Computed values

formula, space group, system, method, volume [Å³ per atom], measured
Hf2SnGeO8, Cmmm, +0.5% biaxial strain in the (001) plane, GGA-PBEsol, 11.7, -
GdFe2BC, "Cmcm, #63", -, PBE+U, 11.9, -
ScP2S4I, "P4/mmm, #123", -, GGA-PBEsol, 23.9, -
LiCaPb2, "F-43m, #216", -, GGA-PBE, 29.4, -
HfNbO4, "Pmmn, #59", -, r²SCAN, 10.8, -
epsilon-Fe3Ge, -, -, GGA-PBE, 12.1, volume 12.21 Å³/atom (diffraction)
CrTaNbC3, "Amm2, #38", non-spin-polarized, GGA-PBEsol, 10.2, -
ordered Cd0.75Hg0.25Te, "P-43m, #215", -, PET-OMAD-S (machine-learned potential), 34.4, -
NaLiAg2In4S8, "C2, #5", under biaxial strain of +4.5% in the (001) plane, GGA-PBEsol, 25.3, -
ordered HgS0.5Te0.5, "P-4m2, #115", -, LDA, 29.1, -
K2AgSb, "Cmcm, #63", -, PBE+U, 35.3, K2AgSb (C2221): volume 33.97 Å³/atom (diffraction)
NaAlNBr, "R3m, #160", -, vdW-DF-cx, 23.5, -
C15 NbCr2, -, -, GGA-PBEsol, 13.5, volume 14.13 Å³/atom (diffraction)
Hf3TaTi4Si8, "Pm, #6", -, GGA-PBEsol, 15.4, -
NbMo2CrN4, "P2/m, #10", under biaxial strain of +3% in the (100) plane, GGA-PBE, 10.3, -
Cs2Pb2ClBr5, "Fmm2, #42", under biaxial strain of -2.4% in the (010) plane, r²SCAN, 38.0, -
In4Ga3Sb7, R3m, R3m order with 43% unlike pairs, GGA-PBEsol, 32.0, -
LaCuS2, "P2_1/c, #14", under uniaxial strain of +2% in the [010] direction, GGA-PBE, 21.3, unstrained LaCuS2 (P21/c): volume 20.70 Å³/atom (diffraction)
HfTi3O8, Cmmm, -0.75% biaxial strain in the (010) plane, GGA-PBEsol, 10.7, -
Y2Bi2AsCl, "P3m1, #156", -, r2SCAN+rVV10, 29.9, -
AlN, -, under biaxial strain of -2.4% in the (0001) plane, PBEsol+D3(BJ), 10.0, unstrained AlN (P63mc): volume 10.43 Å³/atom (diffraction)
MnNiP, "P-62m, #189", under biaxial strain of -1.2% in the (0001) plane, SevenNet-0 (machine-learned potential), 11.3, -
ordered Zr0.5Ti0.5O2, "I-4m2, #119", under biaxial strain of +2% in the (001) plane, rigid-ion Morse (force field), 13.2, -
LuIn3, "Pm-3m, #221", -, GGA-PBEsol, 23.1, volume 23.59 Å³/atom (diffraction)
GeSiO4, P21/c, -, PET-OMat-S (machine-learned potential), 8.3, -
zinc-blende MgSe, -, -, GGA-PBE, 26.9, -
ZrSi3C4, P3m1, -, GGA-PBEsol, 11.7, -
ordered LiBr0.75Cl0.25, "Pm-3m, #221", -, r²SCAN, 19.8, -
CdTi2SnO6, R3, -, LDA, 12.1, -
NbRuCoAl, P4mm, +2% uniaxial strain along [001], GGA-PBEsol, 13.7, -
L10 TiGa, -, under biaxial strain of -2.4% in the (001) plane, GGA-PBE, 15.4, -
ordered Cd0.5Zn0.5Te, "R3m, #160", under biaxial strain of -1.5% in the (0001) plane, bond-order (force field), 30.1, -